{"formula": "Co₅Ir₃P₄", "sg": "P4̄2m", "xc": "r2SCAN meta-GGA", "formation energy from the elements [eV per atom]": -0.42}
{"formula": "WO₃", "sg": "P2₁/c", "expt.": "WO3 (P4/nmm): volume = 13.83 Å³/atom (diffraction)", "xc": "r2SCAN meta-GGA", "average volume per atom [Å^3/atom]": 13.3}
{"formula": "K₂Si₄O₉", "sg": "P3̄", "expt.": "K2Si4O9 (P63/m): volume = 12.00 Å³/atom (diffraction)", "xc": "r2SCAN meta-GGA", "average volume per atom [Å^3/atom]": 16.1}
{"formula": "SrMgGeO₄", "sg": "Pnma", "xc": "r2SCAN meta-GGA", "formation energy from the elements [eV per atom]": -2.64}
{"formula": "La₃Cu₄Ge₄ (121) surface", "sg": "Immm", "xc": "r2SCAN meta-GGA", "r2SCAN-calculated hydrogen adsorption energy ΔE_H [eV]": -0.63}
{"formula": "MeSiH2(OMe) (T = 150 °C)", "xc": "B3LYP-D3(BJ) energies with OrbMol vibrations in transition-state theory", "log10 of the selectivity ratio in favor of oxide": 4.57}
{"formula": "Ca₂MgO₂Br₂", "sg": "I4/mmm", "xc": "r2SCAN meta-GGA", "average volume per atom [Å^3/atom]": 19.1}
{"formula": "WCo3", "sg": "Pm-3m", "case": "(111) surface", "xc": "DFT (PBE)", "workfunction [eV]": 5.14}
{"formula": "A15 Mo3Ge", "sg": "Pm-3n", "case": "(211) surface", "xc": "r2SCAN meta-GGA", "workfunction [eV]": 4.24}
{"formula": "GaInAs₂ grown cation-first on AlGa₃As₂Sb₂ that is strained by +0%", "xc": "DFT (PBEsol)", "magnitude of the lattice strain in the barrier layer [%]": 0.343}
{"formula": "Si: silicon with 2 Sn added and 3 Si removed, structure df6f35", "xc": "r2SCAN meta-GGA", "E − E_start [eV]": -0.53}
{"formula": "TlCdCl₃", "sg": "Pnma", "xc": "r2SCAN meta-GGA", "clamped-ion permittivity ε_∞ computed with the r2SCAN functional": 3.94}
{"formula": "Ni₃Al₂Si", "sg": "Cmmm", "xc": "r2SCAN meta-GGA", "formation energy from the elements [eV per atom]": -0.60}
{"formula": "Au on Pd(100), at 320 K and 0.05 ML/s", "xc": "PBE barriers and bonds in kinetic Monte Carlo", "log₁₀(N_isl/cm⁻²)": 12.65, "uncovered seed fraction at 1 ML [%]": 3.57}
{"formula": "KNdBe4P4", "sg": "P-3m1", "case": "(01-12) surface", "xc": "r2SCAN meta-GGA", "surface energy per unit area [J/m^2]": 0.44}
{"formula": "GaSe, doped with 10^17.5 cm⁻³ Be, grown at 700 °C with anion share 1", "xc": "VASP (PBEsol)", "common logarithm of the number of holes per cubic centimeter": 17.16, "acceptor level above the valence band maximum [eV]": 0.115, "log10 of the compensating charge concentration in cm⁻³": 15.63, "supersaturation of the dopant [eV]": -0.0292}